Calculated properties

trigonal Mo₂S₅Se₃W₂ [P3m1, trigonal] (biaxially strained by +1.5% in the (0001) plane) was studied in GFN1-xTB (tight binding) (remark: doubtful: it relaxed to a cell whose proportions differ from the given one's by over 8%), where its volume equals 18.4 Å³ per atom.

Within PBE, LaScAl2O6 [P4/mmm] (at 15 GPa) is found to have a volume of 9.7 Å³ per atom.

trigonal GaIn₅N₆ [P3m1, trigonal] (biaxially strained by -1.5% in the (0001) plane) was studied in PBEsol, where its volume equals 14.5 Å³ per atom.

Sm-type Li was studied in MEAM (force field), where its volume equals 21.3 Å³ per atom. Experimentally, it has a volume of 21.06 Å³/atom (20 K, diffraction).

Within PBE, trigonal ordered Cd₀.₅Zn₀.₅O [P3m1, trigonal] (biaxially strained by +1.5% in the (0001) plane) is found to have a volume of 14.7 Å³ per atom.

orthorhombic ordered Hf₀.₅Ti₀.₅O₂ [Pmc2₁, orthorhombic] was studied in SevenNet-0 (machine-learned potential) (remark: doubtful), where its volume equals 19.1 Å³ per atom.

Within WC, tetragonal AgNaO [P4/mmm, tetragonal] is found to have a volume of 15.4 Å³ per atom. In the lab, AgNaO (I-4m2) shows a volume of 17.37 Å³/atom (diffraction).

Within PET-OMAD-S (machine-learned potential), monoclinic Pd₃Pt₅Si₈ [Pm, monoclinic] (-1% uniaxial strain parallel to [001]) is found to have a volume of 14.7 Å³ per atom.

rhombohedral ordered Mg₀.₅Zn₀.₅O [R-3m, rhombohedral] (R-3m configuration, 50% heteroatomic pairs) was studied in rigid-ion Morse (force field), where its volume equals 9.3 Å³ per atom.

ScBSb2 [P3m1] was studied in PBE, where its volume equals 23.3 Å³ per atom.

Within PBEsol, monoclinic AlN₃Sc₂ [C2/c, monoclinic] is found to have a volume of 10.3 Å³ per atom.

orthorhombic ordered Zr₀.₅Ti₀.₅Si [Pmn2₁, orthorhombic] was studied in MACE-MPA-0 (machine-learned potential), where its volume equals 16.2 Å³ per atom.

Within PBE, trigonal AlGaIn₂P₄ [P3m1, trigonal] is found to have a volume of 23.6 Å³ per atom.

Within PET-OMat-S (machine-learned potential), TlAlPAs [R3m] is found to have a volume of 25.9 Å³ per atom.

beta-MoGe2 [I4/mmm] was studied in RPBE, where its volume equals 15.6 Å³ per atom. When MoGe2 (Pnma) is measured, the volume is 15.65 Å³/atom (diffraction).

Within rVV10, orthorhombic ordered CdS₀.₅Se₀.₅ [Amm2, orthorhombic] is found to have a volume of 24.3 Å³ per atom.

Within PET-OMat-S (machine-learned potential), Pb2STe [R-3m] is found to have a volume of 31.0 Å³ per atom.

rhombohedral ordered GaTe₀.₅S₀.₅ [R-3m, rhombohedral] was studied in PET-OMat-S (machine-learned potential), where its volume equals 22.3 Å³ per atom.

tetragonal BiIn [P4/nmm, tetragonal] was studied in PBE+D3(BJ), where its volume equals 29.7 Å³ per atom. In experiments on BiIn (P4/nmm), the volume is 29.88 Å³/atom (diffraction).

Ruddlesden–Popper O₇Sr₃V₂ was studied in PET-OMat-S (machine-learned potential), where its volume equals 13.1 Å³ per atom.

rhombohedral ordered InP₀.₁₂₅As₀.₈₇₅ [R3, rhombohedral] was studied in PET-OMat-S+D3(BJ) (machine-learned potential), where its volume equals 25.5 Å³ per atom.

Within PBE+D3(BJ), trigonal MoNbS₃Se [P3m1, trigonal] is found to have a volume of 18.5 Å³ per atom.

rutile ZnF2 [P42/mnm] was studied in PBE, where its volume equals 12.2 Å³ per atom. As measured, ZnF2 (P42/mnm) has a volume of 11.56 Å³/atom (293 K, diffraction).

Within PBEsol, In3GaAl2N6 [Cm] (-3% uniaxial strain along [100]) is found to have a volume of 12.8 Å³ per atom.